DFT results

r2SCAN meta-GGA predicts that the (110) AcInO3 surface in Pnma has a surface energy γ of 1.39 J/m2.
r2SCAN meta-GGA predicts that NiCo2AsTe2 in P6_3/mmc (non-spin-polarized) has a calculated density of 7.72 g/cm³, a crystal binding energy relative to isolated atoms of 3.63 eV atom⁻¹ and a Fermi-level density of states of 0.356 per eV per atom.
r2SCAN meta-GGA gives Cs2AgSbTe4 in Fddd a net magnetic moment μ of 0.00 μ_B/atom.
r2SCANh predicts that BiFeCl4 in P4/nnc has a theoretical Eg (direct) of 2.53 eV, a theoretical fundamental gap including spin–orbit effects of 2.26 eV, a calculated density of 3.87 g/cm³ and an energy above the convex hull of competing phases of 38 meV per atom.
r2SCAN meta-GGA gives WIr in Pnma a volume of 14.9 A^3/atom. Experiment gives WIr (Pmma) a volume of 14.78 Å³/atom (diffraction).
r2SCAN meta-GGA predicts that the (001) surface of Cd3Ga2Te2O12 in I41/acd has a surface energy γ of 1.06 J/m2.
r2SCAN meta-GGA gives Cu31S16 in P1 a volume of 14.8 A^3/atom.
r2SCAN meta-GGA gives CuAlSn2As4 in I-42m (remark: without spin-orbit coupling) a theoretical energy gap of 0.05 eV.
r2SCAN+rVV10 predicts that the (123) NaCu2SbS4 surface in I-4 (remark: may be polar) has a surface energy γ of 0.44 J/m2.
r2SCAN meta-GGA gives Sr4Ag7S8 in P3m1 a net magnetic moment μ of 0.00 μ_B/atom.
r2SCAN meta-GGA predicts that the (112) surface of Ca2Pd7Al in P4/mmm has a surface energy γ of 1.38 J/m2.
r2SCAN+rVV10 gives the (100) CuNbF8 surface in P2_1/c an electron affinity (semilocal DFT) of 8.37 eV and an ionisation energy I at the semilocal level of 10.27 eV.
r2SCAN+rVV10 gives Mg3Si4O10F2 in Cc a volume of 11.6 A^3/atom.
r2SCAN meta-GGA predicts that Ca3Zn3Sb4 in I-43d has a net magnetic moment μ of 0.00 μ_B/atom.
r2SCAN meta-GGA predicts that Nd2Sc13Hf15N30 in C2/m has a volume of 11.8 A^3/atom.
HSE06 hybrid DFT predicts that Zr2GeAsS4 in P-3m1 has a formation energy per atom of -1.32 eV atom⁻¹.
PBE0 gives BaLa2UO7 in Cmcm a net magnetic moment μ of 0.00 μ_B/atom.
DD-r2SCANH predicts that Mg2SiO4 in Fd-3m has a theoretical energy gap of 9.19 eV. When Mg2SiO4 (forsterite, Pnma) is measured, the optical gap is 7.5 eV (single crystal, onset of absorption, possibly excitonic, band gap may be higher, optical transmission).
HSE06 hybrid DFT predicts that NaAlO2 in Pnma has a theoretical energy gap of 5.40 eV.
r2SCAN meta-GGA gives Mg11HgB18O39 in P3m1 a net magnetic moment μ of 0.00 μ_B/atom.
r2SCAN meta-GGA predicts that the (2-1-12) U2Zr6P9 surface in P-31m has a surface energy γ of 0.87 J/m2.
r2SCAN meta-GGA predicts that LuY2PtC in Cmcm has a formation energy per atom of -0.77 eV atom⁻¹.
r2SCAN meta-GGA gives the (010) surface of CoPt in Cmcm a surface energy γ of 1.70 J/m2.
r2SCAN meta-GGA gives the (010) surface of Ba3NTe in Cmcm a surface energy γ of 0.17 J/m2.